DFT results

Crystal & Symmetry & Functional & Remark & Formation energy from the elements [eV atom⁻¹] & experiment \\
\hline
Lu$_{3}$LiAl$_{2}$ & P4/mmm, tetragonal & HSE06 & - & -0.28 & - \\
FrK$_{3}$F$_{4}$ & Cmmm, orthorhombic & r2SCAN+SOC & - & -2.84 & - \\
ordered In₀.₂₅Al₀.₂₅Ga₀.₅As₀.₅Sb₀.₅ & #6 & LDA & - & -0.18 & - \\
LaPd & Cmcm, orthorhombic & r²SCAN & - & -0.85 & formation enthalpy = -150 kJ/mol (298 K, high temperature calorimetry) \\
TaPd$_{3}$ & Pmmn, orthorhombic & PBEsol & - & -0.51 & TaPd3 (I4/mmm): formation enthalpy = -144.4 kJ/mol (direct synthesis calorimetry at 1473 K) \\
Ag$_{2}$RhCu & P4mm, tetragonal & r²SCAN & - & 0.14 & - \\
Ge2STe3 & Cm & PET-MAD-S 1.6 (machine-learned potential) & doubtful: it includes the strain energy of another functional's geometry & -0.10 & - \\
Y$_{6}$Cu$_{2}$AlIn$_{3}$ & I4mm, tetragonal & LDA & doubtful: it includes the strain energy of another functional's geometry & -0.39 & - \\
Fe$_{3}$Ni$_{5}$ & P2/m, monoclinic & LDA & doubtful: it includes the strain energy of another functional's geometry & 0.00 & - \\
Ba2YS3 & P-3m1 & HSE06 & doubtful: it includes the strain energy of another functional's geometry & -2.23 & - \\
Ti$_{2}$MoAlC$_{2}$ & P3m1, trigonal & MACE-MPA-0 (machine-learned potential) & - & -0.62 & - \\
W$_{3}$Mo$_{3}$SnGe & R3, rhombohedral & PET-MAD-S 1.6 (machine-learned potential) & - & 0.13 & - \\
MgSe$_{2}$ & C2/m, monoclinic & PET-OMat-S (machine-learned potential) & - & -0.74 & - \\
TiMo3 & P4/mmm & LDA & - & -0.14 & - \\
LaMn₂AlGaSi & #99 & r²SCAN & doubtful: it relaxed to a cell whose proportions differ from the given one's by over 8% & -0.32 & - \\
Hf3TaN4 & P4/mmm & mBEEF & - & -1.56 & - \\